{"compound": "SnGe2(0 0 1) surface", "space_group": "#74", "system": "H-capped slab of thickness 12.0 Å", "method": "PBEsol", "ionization potential [eV]": 4.13}
{"compound": "RbCdIrCl6(11-20) surface", "space_group": "#149", "system": "9.8 Å slab", "method": "LDA", "ionization potential [eV]": 6.26}
{"compound": "CaMg5P4(11-20) surface", "space_group": "#164", "system": "8.4 Å slab", "method": "r²SCAN+D4", "ionization potential [eV]": 4.56}
{"compound": "ZnO(11-20) surface", "space_group": "#160", "system": "9.7 Å slab", "observed": "ZnO (P63mc): ionisation energy 7.3 eV (n-type, photoelectric emission)", "method": "HSE06", "ionization potential [eV]": 6.87}
{"compound": "InSe", "system": "sheet", "method": "LDA", "ionization potential [eV]": 6.15}
{"compound": "LaInOSe2(1 0 0) surface", "space_group": "#129", "system": "6.1 Å slab", "method": "PBEsol", "ionization potential [eV]": 4.17}
{"compound": "InSbO3(11-20) surface", "space_group": "#160", "system": "11.9 Å slab", "method": "r2SCAN", "remark": "doubtful: the cells may differ in a second way, such as a distortion that only some of them made, so their differences needn't come from the stated change", "ionization potential [eV]": 6.94}
{"compound": "AsP", "system": "Ge on the As site (GeAs) in a sheet, 12.5% Ge doping", "method": "HSE06", "ionization potential [eV]": 5.83}
{"compound": "AgZn2GaS4(1 0 0) surface", "space_group": "#121", "system": "5.5 Å slab", "method": "PBEsol", "ionization potential [eV]": 6.00}
{"compound": "orthorhombic inverse perovskite Sr3SiO(0 0 1) surface", "system": "3.5 Å slab", "method": "AM05", "ionization potential [eV]": 1.32}
{"compound": "rutile TiO2(0 0 1) surface", "space_group": "#136", "system": "5.9 Å slab", "observed": "ionisation energy 7.57 eV (single crystal, (001) face, UPS work function plus XPS valence-band edge)", "method": "PBEsol", "ionization potential [eV]": 6.85}
{"compound": "Zr3S2Se3Te", "space_group": "#8", "system": "sheet, 1-layer", "method": "HSE06+D3", "ionization potential [eV]": 5.60}
{"compound": "Ba2ZnNAs(0 1 0) surface", "space_group": "#11", "system": "6.2 Å slab", "method": "BEEF-vdW", "ionization potential [eV]": 3.25}
{"compound": "Rb2Cd2SSe2(1 1 0) surface", "space_group": "#12", "system": "12.2 Å slab", "method": "HISS", "ionization potential [eV]": 4.79}
{"compound": "SnBiSbTe4", "system": "neutral Sn-on-Sb antisite in a sheet, 28-atom cell", "method": "HISS", "remark": "doubtful", "ionization potential [eV]": 5.28}
{"compound": "La2GeI2", "space_group": "P-3m1", "system": "sheet, 2 layers", "method": "rVV10", "ionization potential [eV]": 4.95}
{"compound": "HMnCl3", "space_group": "#2", "system": "sheet, 2 ML", "method": "r²SCAN+rVV10", "remark": "not the ground state", "ionization potential [eV]": 6.53}
{"compound": "VOCl", "space_group": "Pmmn", "system": "sheet, 2 layers", "method": "HSE06", "remark": "doubtful: this k-mesh is coarse for a metal", "ionization potential [eV]": 7.11}
{"compound": "SrCaGe", "space_group": "F-43m", "system": "(110) surface, 5.2 Å film", "method": "PBEsol+D3(BJ)", "ionization potential [eV]": 2.04}
{"compound": "LiNd2O3H", "space_group": "Immm", "system": "(010) surface, 3.6 Å film", "method": "HSE06", "ionization potential [eV]": 5.28}
{"compound": "HfSnPtSe6", "space_group": "#8", "system": "sheet, 1-layer", "method": "r²SCAN+D3(BJ)-ATM", "ionization potential [eV]": 5.93}
{"compound": "GaI2", "space_group": "C2", "system": "(100) surface, 20.6 Å film", "method": "HSE06", "ionization potential [eV]": 6.99}
{"compound": "SnAs", "space_group": "#160", "system": "sheet, 2 ML", "method": "r²SCAN+D3(BJ)", "ionization potential [eV]": 5.05}
{"compound": "Zr2TiS6", "system": "sheet", "method": "PBEsol", "ionization potential [eV]": 6.15}